CuPd5 (space group P4/mmm) by MACE-MPA-0 (machine-learned potential) => frequency of the lowest Γ-point optical mode (negative values denote imaginary frequencies) 70.43 cm⁻¹
Pb2Ru (space group I4/mcm) by HSE => theoretical band gap 0.0 eV
ordered Sn0.6Ge0.4 (space group Imm2), under 1 GPa pressure by AM05 => near-Fermi-level density of states (DOS, window half-width ≈ 0.2 eV) 0.091 states/eV per atom
Sn2Pd2CuAg3 (space group Amm2) by GGA-PBEsol => formation enthalpy -0.2 eV/atom
TiW4Ta2 (space group R-3m) by EAM (force field) (remark: without LO-TO splitting) => highest phonon wavenumber at q = 0 (without LO–TO splitting) 263 cm⁻¹
Ni3Sr2 (space group P-3m1) by WC (remark: doubtful: it includes the strain energy of another functional's geometry) => formation enthalpy -0.1 eV/atom
LiCuPt2 (space group Fm-3m) by GGA-PBEsol => formation enthalpy -0.3 eV/atom
ordered Cs0.5K0.5CdAs (space group P4mm), at the lattice parameters of RbKCd2As2 by HSEsol => theoretical minimum direct band gap 1.021 eV
Ti2ZnN (space group P63/mmc), +1.2% uniaxial strain along [1-100] by r²SCAN => frequency of the lowest Γ-point optical mode (negative values denote imaginary frequencies) 84.34 cm⁻¹
HfScN2 (space group R-3m) by GGA-PBEsol => near-Fermi-level density of states (DOS, window half-width ≈ 0.2 eV) 0.224 states/eV per atom, Fermi-surface average of vF 8.712 10⁵ m/s, Voigt–Reuss–Hill shear modulus 184.8 GPa, polycrystalline Young's modulus (Hill) 443.0 GPa, elastic stiffness c11 490.7 GPa, elastic stiffness c12 116.8 GPa
SnPtSe (space group Pca2_1) by r²SCAN => formation enthalpy -0.6 eV/atom
Be2Sn2P3Sb (space group C2) by LAK (remark: doubtful: it includes the strain energy of another functional's geometry) => formation enthalpy -0.2 eV/atom
SnSiO4 (space group I-4), -2.4% uniaxial strain along [100] by r²SCAN => E_strained − E_unstrained 1.548 meV per atom, uniaxial tensile stress (negative in compression) -0.819 GPa
Cu3AsS4 (space group P-43m), ε_[110] = -1%, uniaxial by r²SCAN => frequency of the lowest Γ-point optical mode (negative values denote imaginary frequencies) 77.92 cm⁻¹
Ti6MoWGe4 (space group C2/m) by PET-OMat-S (machine-learned potential) (remark: without LO-TO splitting) => highest phonon wavenumber at q = 0 (without LO–TO splitting) 314 cm⁻¹
TiRuCu2 (space group P4/mmm) by HSE => formation enthalpy -0.3 eV/atom
ordered Al1.5Ga0.5YN3 (space group P-6m2) by GGA-PBEsol => bulk elastic modulus 160 GPa
Mg3BN3 (space group P4/mmm), ε_[110] = +1.2%, uniaxial by GGA-PBEsol => E_strained − E_unstrained 0.643 meV per atom, uniaxial tensile stress (negative in compression) 1.671 GPa
CrBa2SbO6 (space group Fm-3m), under biaxial strain of +1.5% in the (111) plane by PBEsol+U => maximum site-projected spin moment 2.873 μB, E_strained − E_unstrained 5.611 meV per atom, half-trace of the in-plane stress tensor (compression negative) 4.794 GPa
ordered TiRh2Si0.5Ge0.5 (space group Cmmm) by HSE => transverse wave speed cT in a polycrystalline solid 3.166 km s⁻¹, Debye temperature from elastic constants 441.8 K
GeP (space group R-3m) by BEEF-vdW => average volume per atom 24 A^3/atom [expt.: GeP (C2/m): volume = 20.75 Å³/atom (90 K, diffraction)]
HfCu4Au (space group F-43m) by HSE => bulk elastic modulus 153 GPa
Zn7S6Te (space group Imm2) by PBEsol+D3(BJ) => theoretical band gap 1.0 eV
In2ZnGeN4 (space group I-42m) by vdW-DF2 => average volume per atom 15 A^3/atom
In3BN3P (space group P3m1), -1% biaxial strain in the (11-20) plane by r²SCAN => average volume per atom 15 A^3/atom
CaAsO2Cl (space group P2_1/m) by GGA-PBEsol => hole conductivity effective mass (directional harmonic mean) 1.294 mₑ
AgCuZrMg (space group F-43m) by GGA-PBEsol => average volume per atom 17 A^3/atom
ZnCdMgTeO6 (space group R3) by GGA-PBEsol => bulk elastic modulus 139 GPa
Pt3RhCa2 (space group R-3m), sheared by +2.25% between the [1-100] and [0001] axes by r²SCAN (remark: without LO-TO splitting) => highest phonon wavenumber at q = 0 (without LO–TO splitting) 239 cm⁻¹
SrLuPt2Ga2 (space group P-3m1) by LDA (VWN) => near-Fermi-level density of states (DOS, window half-width ≈ 0.2 eV) 0.528 states/eV per atom
MgPtRhHf (space group I-4m2) by optB86b-vdW => near-Fermi-level density of states (DOS, window half-width ≈ 0.2 eV) 0.356 states/eV per atom, Fermi-surface average of vF 5.996 10⁵ m/s
BaS3 (space group C2/m) by r²SCAN => average volume per atom 25 A^3/atom [expt.: BaS3 (P21212): volume = 24.16 Å³/atom (diffraction)]